Simulation summary

Compound, Symmetry, Case, Functional, Remark, ω_max(Γ) [cm⁻¹], experiment
Te, "P3_121, #152", pressure: 1 GPa, DFT-r2SCAN, without LO-TO splitting, 138, "Te (trigonal, P3121) at ambient pressure: highest zone-centre phonon = 140 cm⁻¹ (300 K, Raman scattering)"
Bi2Te2Se, "Immm, #71", -, DFT-r2SCAN, without LO-TO splitting, 134, "Bi2Te2Se (R-3m): highest zone-centre phonon = 154.7 cm⁻¹ (4 K, Raman scattering)"
Pd5PtAg2, "P2/m, #10", -, DFT-r2SCAN, without LO-TO splitting, 213, -
InAlP2, Pmm2, -, DFT-PBEsol, without LO-TO splitting, 441, -
Zn2TiO4, Imma, -, SevenNet-l3i5+D3(BJ) (machine-learned potential), without LO-TO splitting, 665, "Zn2TiO4 (alloy, Fd-3m): highest zone-centre phonon = 721 cm⁻¹ (295 K, polarized Raman)"
Mg2SeTe, R-3m, -, PET-OMat-S (machine-learned potential), without LO-TO splitting, 295, -
B19 TiPd, -, sheared by +3.38% between the [001] and [100] axes, DFT-HSE06, without LO-TO splitting, 250, -
InGa6N7, R3m, -, PET-OMAD-S (machine-learned potential), without LO-TO splitting, 708, -
AlPGeS, "P3m1, #156", in the unit cell of AlPSiS, DFT (LDA), without LO-TO splitting, 462, -
TiSeTe, P-3m1, -, rVV10, without LO-TO splitting, 277, -
Ti2PtPdGa2, "P-6m2, #187", pressure: 8 GPa, DFT-r2SCAN, without LO-TO splitting, 321, -
Ru2Ge3, "P-4c2, #116", "under biaxial strain of +3% in the (001) plane, other dimensions fixed", DFT-r2SCAN, without LO-TO splitting, 295, -
open-framework Si (Si24), Cmcm, +0.5% biaxial strain in the (010) plane, DFT-HSE06, without LO-TO splitting, 540, "unstrained Si (diamond cubic, Fd-3m): highest zone-centre phonon = 520 cm⁻¹ (single crystal, micro-Raman)"
Zn5Pb, R32, -, DFT-r2SCAN, without LO-TO splitting, 188, -
NbCr2C2, R-3m, +0.75% uniaxial strain along [1-100], DFT-r2SCAN, without LO-TO splitting, 608, -
cubic antiperovskite Ca3GeO, Pm-3m, +1.5% uniaxial strain along [001], BEEF-vdW, without LO-TO splitting, 324, -
Pb4SSe2Te, "R3m, #160", "(11-20) biaxial strain, ε = +1.5%", DFT-PBEsol, without LO-TO splitting, 192, -
Pb6S3Se2Te, "P3m1, #156", -, MACE-MPA-0 (machine-learned potential), without LO-TO splitting, 236, -
Ta4NbW, "C2/m, #12", "under biaxial strain of +1.6% in the (010) plane, other dimensions fixed", DFT-PBEsol, without LO-TO splitting, 197, -
Mg2Pd3Zn, "P4/mmm, #123", -, DFT-HSE06, without LO-TO splitting, 293, -
B5N4P, "I-4, #82", uniaxially strained by +2.4% along [001], DFT-PBEsol, without LO-TO splitting, 1036, -
NiAs-type AlAs, -, uniaxially strained by +1% along [0001], DFT-HSE06, without LO-TO splitting, 401, "unstrained AlAs (zinc blende, F-43m): highest zone-centre phonon = 363 cm⁻¹ (Raman)"
BaInAs, "P3m1, #156", -, DFT-PBEsol, without LO-TO splitting, 155, -
monoclinic InTaO4, -, "(001) biaxial strain, ε = -1%", DFT-PBEsol, without LO-TO splitting, 814, "unstrained InTaO4 (P2/c): highest zone-centre phonon = 829 cm⁻¹ (powder, Raman scattering)"
Zr3S2Se4, P-3m1, on the lattice of Pt3S2Se4, r²SCAN+D3(BJ), without LO-TO splitting, 350, -
LiBiF4, "I4_1/amd, #141", -, HSE12s, without LO-TO splitting, 467, -
thortveitite-type In2Si2O7, -, -, DFT-HSE06, without LO-TO splitting, 1157, highest zone-centre phonon = 1175 cm⁻¹ (infrared spectroscopy)
ZnS, P3m1, -, DFT-r2SCAN, without LO-TO splitting, 342, "ZnS (F-43m): highest zone-centre phonon = 277.5 cm⁻¹ (16 K, Raman scattering)"
Sr2GeSe3, "P-3m1, #164", -, DFT-PBEsol, without LO-TO splitting, 185, -
MgCu2SiSeTe3, "Cm, #8", "(001) biaxial strain, ε = +2.25%", DFT-HSE06, without LO-TO splitting, 378, -
Pb2ZnSSe2, P3m1, -, PET-MAD-S 1.6 (machine-learned potential), without LO-TO splitting, 287, -
Li2CdSnBr6, "R3, #146", "(10-10) biaxial strain, ε = -1.5%", DFT-PBEsol, without LO-TO splitting, 252, -